PbAgCl3 (space group #161) / r2SCAN+rVV10 / calculated electronic band gap: 3.25 eV
NbSCl (space group #160) / PBE+D3 / calculated electronic band gap: 0.73 eV
K2O2 (space group #71) / evGW0 / calculated electronic band gap: 5.49 eV
KBr2Cl (space group #10) / DFT-HSE06 / calculated electronic band gap: 2.75 eV
Mg2Ho3P4 (space group #166) / DFT-r2SCAN (remark: 4f levels left out) / calculated electronic band gap: 0.00 eV
In2BaTl2I6 (space group #139) / r2SCAN+rVV10 / calculated electronic band gap: 1.93 eV
BaLiP (space group #187) / DFT-HSE06 / calculated electronic band gap: 1.36 eV
W2Au3Rb7O8 (space group #164) / an optimally tuned hybrid with spin-orbit coupling / calculated electronic band gap: 2.75 eV
Zr3Te (space group #82) / r2SCAN+rVV10 / calculated electronic band gap: 0.00 eV
tetragonal GaAgS2 / DFT-HSE06 / calculated electronic band gap: 2.29 eV; vs experiment: band gap = 2.7 eV (77 K, photoluminescence excitation)
LuNaK2Cl6 (space group #225) / DFT-HSE06 / calculated electronic band gap: 6.32 eV
BeNa2I4 (space group #70) / r2SCAN+rVV10 / calculated electronic band gap: 4.11 eV
BaZrB2O6 (space group #148) / DFT-r2SCAN / calculated electronic band gap: 4.88 eV
PtBa (space group #194) / DFT-r2SCAN / calculated electronic band gap: 0.00 eV
BIBO (BiB3O6) / DD-RSH-CAM with spin-orbit coupling / calculated electronic band gap: 6.49 eV; vs experiment: band gap = 4.55 eV (single crystal)
Nb2Se9 (space group #2) / DD-r2SCANH with spin-orbit coupling / calculated electronic band gap: 1.56 eV
Sc2Pr2SrO7 (space group #139) / DFT-HSE06 (remark: 4f levels left out) / calculated electronic band gap: 5.07 eV
Sn3InIrRu (space group #25) / DFT-r2SCAN / calculated electronic band gap: 0.00 eV
Ba3CaLa8Se16 (space group P-4) / DFT-HSE06 / calculated electronic band gap: 2.59 eV
NbKSiO5 (space group #44) / DFT-r2SCAN / calculated electronic band gap: 3.06 eV
Cs2Ge3O7 (space group #113) / DFT-HSE06 / calculated electronic band gap: 4.47 eV
ThTl2Cl6 (space group #148) / DFT-HSE06 / calculated electronic band gap: 5.15 eV
SnHgP2Se6 (space group #2) / DD-r2SCANH with spin-orbit coupling / calculated electronic band gap: 2.28 eV
BiKTeS (space group #160) / DFT-HSE06 / calculated electronic band gap: 2.06 eV
Al3Au2IrHf3 (space group #189) / DFT-r2SCAN / calculated electronic band gap: 0.00 eV
ZnSe6 (space group #5) / DFT-r2SCAN / calculated electronic band gap: 1.40 eV
LiMgF3 (space group Pnma) / DFT-r2SCAN / calculated electronic band gap: 8.46 eV
Pd3K2Te4 (space group #70) / DFT-HSE06 / calculated electronic band gap: 0.86 eV
InCdRh3Y (space group #156) / DFT-r2SCAN / calculated electronic band gap: 0.00 eV
IrRhRu4Li2 (space group #156) / DFT-r2SCAN / calculated electronic band gap: 0.00 eV
RbKTeSe2 (space group P21/c) / DFT-r2SCAN / calculated electronic band gap: 1.15 eV
BiNaRb2F6 (space group #225) / DFT-HSE06 / calculated electronic band gap: 6.41 eV